Simulation summary

crystal	symmetry	theory	remark	total magnetic moment per atom [μB/atom]	measured
CoS2	Pa-3	r²SCAN	-	0.33	saturation moment per atom 0.3 μB (cubic pyrite)
orthorhombic PrVO$_{3}$	-	HSE	4f moments left out	0.00	-
Mg2 O24 S5 Se1 Sn2	P1	r²SCANh	-	0.00	-
Fe1 Ge3 Tc4	P$\bar{3}$1m	r²SCAN	-	0.00	-
Bi2 Mg1 O5	Pbca	HSE	-	0.00	-
orthorhombic perovskite SrNbO$_{3}$	-	r²SCAN	-	0.00	-
S1 Sc1 Se2	Cmcm	optB86b-vdW	-	0.00	-
Ag40 Al1 Au15	P1	GGA-PBEsol	-	0.00	-
Au3 Sb1	Pmmn	r²SCAN	-	0.00	-
ordered MgTe$_{0.6}$Se$_{0.4}$	I$\bar{4}$m2	r²SCAN	-	0.00	-
Au1 La4	C2/m	GGA-PBEsol	-	0.00	-
YTa3N6	Pmc21	r²SCAN	-	0.00	-
half-Heusler TiRhSn	-	r²SCAN	-	0.33	-
alpha-molybdic oxide	Pnma	r²SCAN+D4	-	0.00	-
F5 Mg1 Mn1	P$\bar{1}$	r²SCAN+rVV10	-	0.00	-
B1 S5 Ta4	C2/m	r²SCAN+rVV10	-	0.00	-
Ba15 Hf16 O48 Pd1	Imm2	GGA-PBEsol	-	0.00	-
WC-type hafnium monosulfide	P$\bar{6}$m2	r²SCAN+rVV10	-	0.00	-
YbNi5	P6/mmm	r²SCAN	the magnetic order is undecided	0.46	saturation moment per atom 0.6 μB (CaCu5 type, along c, saturation moment per rare earth ion, Ni non-magnetic)
Mg1 Mo2 O4	Fd$\bar{3}$m	r²SCAN+U	-	0.00	-
α-silver gallium oxide	R$\bar{3}$m	r²SCAN+rVV10	-	0.00	-
Mg15 O48 Si16 Ta1	Cm	r²SCAN	-	0.04	-
Nb3 Ni2	I4/mmm	r²SCAN+rVV10	-	0.00	-
Ce2 Ga3 Ni4	C2/m	r²SCAN	the magnetic order is undecided	0.00	-